Simulation summary

[GFN1-xTB (tight binding)] AlIn3P4 (R3m): mean atomic volume = 25.1 Å³ per atom
[r2SCAN] CrVO4-type PVO4 (Cmcm), -0.75% biaxial strain in the (001) plane: mean atomic volume = 10.7 Å³ per atom; vs experiment: unstrained PVO4 (Cmcm): volume = 10.65 Å³/atom (diffraction)
[PBEsol] Ni4Pt3Fe5 (Pm), -2.4% isotropic strain within the (001) plane: mean atomic volume = 11.8 Å³ per atom
[r²SCAN+rVV10] PtB (platinum monoboride) (P6_3/mmc): mean atomic volume = 11.2 Å³ per atom; vs experiment: volume = 9.91 Å³/atom (diffraction)
[MACE-MPA-0 (machine-learned potential)] SnSiGe2 (R3m): mean atomic volume = 25.3 Å³ per atom
[PBEsol] NiPtCo (P3m1) (remark: not the ground state; doubtful): mean atomic volume = 12.3 Å³ per atom
[LDA] Ag2S (Cmcm), -1.5% biaxial strain in the (001) plane: mean atomic volume = 18.3 Å³ per atom; vs experiment: unstrained Ag2S (P21/c): volume = 17.97 Å³/atom (diffraction)
[PBEsol+U] Ba2TiSnO6 (Amm2): mean atomic volume = 13.6 Å³ per atom
[PET-MAD-S 1.6 (machine-learned potential)] TiSi (titanium monosilicide) (Cmmm), uniaxially strained by -2.4% along [001]: mean atomic volume = 14.4 Å³ per atom
[PBEsol] ZnMgO2 (R-3m), uniaxially strained by +1% along [0001]: mean atomic volume = 9.6 Å³ per atom
[r2SCAN] TiTa (P-3m1): mean atomic volume = 17.9 Å³ per atom
[PBE] Zr3Si2O10 (I4/mmm), at 1.5 GPa: mean atomic volume = 10.0 Å³ per atom